First-principles data

| formula | symmetry | system | method | remark | calculated band gap Eg [eV] | experiment |
|---|---|---|---|---|---|---|
| Pd5Sn2 | Ibam | - | r2SCAN+D3(BJ)-ATM | - | 0.0 | - |
| Ba4CuZn | P4/mmm | (110) slab, 11.3 Å slab | HSE06 | - | 0.0 | - |
| TiVC | R3m | - | r2SCAN | - | 0.0 | - |
| Rb2AgNbS4 | Fddd | - | HSE12 | - | 3.5 | - |
| KPbBi | P6_3mc | (10-10) slab, 4.0 Å slab | HSE06 | - | 0.6 | - |
| Au7Zn2Ga2 | Imm2 | - | HISS | - | 0.0 | - |
| RhPd4Zn5 | P4/mmm | (101) surface, 5.9 Å film | HSE06 | - | 0.0 | - |
| FeSO4 | Pmn21 | (100) surface, 8.9 Å film | r2SCAN | not the ground state | 1.1 | - |
| LaCuIn2 | Cmcm | (110) surface, 8.3 Å film | rMS-RPBEl | - | 0.0 | - |
| MgLa6Sn | P4/mmm | - | PBEsol+SOC | - | 0.0 | - |
| Pd2P | Cmc2_1 | - | rev-vdW-DF2 | - | 0.0 | - |
| Ta6RhPt5 | Immm | (001) slab, 11.8 Å slab | HSE06 | - | 0.0 | - |
| ScAu2Zn2Ga | P-3m1 | (11-20) surface, 8.9 Å film | PBEsol | - | 0.0 | - |
| Pd3PtGe2 | C2/c | (001) slab, 3.8 Å slab | HSE06 | - | 0.0 | - |
| MnCoAlB2 | Amm2 | (010) surface, 8.7 Å film | HSEsol | - | 0.0 | - |
| Zr6MoRh | I4/mmm | - | HISS | - | 0.0 | - |
| AgSn5 | Cmmm | (010) slab, 14.7 Å slab | WC | - | 0.0 | - |
| Li2CuSn2 | - | (001)-oriented film, ~10 Å thick | PBEsol | - | 0.0 | - |
| SrSnS2 | Pmn2_1 | (100) slab, 4.1 Å slab | WC | - | 1.9 | - |
| MgZn2F6 | P-31m | (10-10) surface, 4.4 Å film | vdW-DF3-opt2 | - | 4.2 | - |
| Y3Ir | Pnma | (100) slab, 10.7 Å slab | r2SCAN | - | 0.0 | bulk Y3Ir (Pnma): band gap = 0 eV (metallic, no gap) |
| BaAgVTe3 | P2_1/m | (010) slab, 8.5 Å slab | PBEsol+DMFT | - | 0.0 | - |
| NbNi2Al5 | I4/mmm | (100) slab, 5.9 Å slab | HISS | - | 0.0 | - |
| VPd2Cu | - | (110)-oriented film, ca. 8 Å thick, outermost copper exchanged for gold | HSE06 | - | 0.0 | - |